crystal; space group; system; method; remark; result; expt.
Ni5Pt; Pmmm; -3% uniaxial strain along [001]; LDA; -; "DOS within ~0.2 eV of EF 1.726 states/eV per atom; spin polarization near EF -71.40 %; largest on-site spin moment 0.687 Bohr magnetons"; -
CNTi2; P4/mmm; +1.6% uniaxial strain along [100]; GFN1-xTB (tight binding); -; "strain-induced change in total energy 2.470 meV/atom; applied uniaxial stress (σ > 0 for tension) 4.955 GPa"; -
AsGePSi; R3m; -; rev-vdW-DF2; -; "density 4.057 g/cm3; avg. NN distance rNN 2.320 Å; cell parameter a 3.327 Å; lattice parameter c 26.47 Å; mean first-shell distance ⟨R⟩ for the Ge site 2.465 Å"; -
C2CrN2W3; Fmm2; -; WC; doubtful: it includes the strain energy of another functional's geometry; formation energy -0.36 eV atom⁻¹; -
As5In8P3; Amm2; Amm2 order with 54% unlike pairs; HSE06; doubtful: it includes the strain energy of another functional's geometry; E_rel (reference: Amm2 ordering, 42% unlike pairs) 0.521 meV/atom; -
open-framework elemental silicon (Si24); -; -; GGA-PBEsol; -; wavenumber of the lowest-lying optical phonon at the Brillouin zone centre (negative if imaginary) 54.76 cm-1; -
B4FeNi3; Pm; -; PET-OMat-S (machine-learned potential); -; volume 8.0 Å3/atom; -
quicksilver; P6/mmm; -; PBE+D3; -; volume 27.9 Å3/atom; Hg (P21/c): volume = 45.13 Å³/atom (diffraction)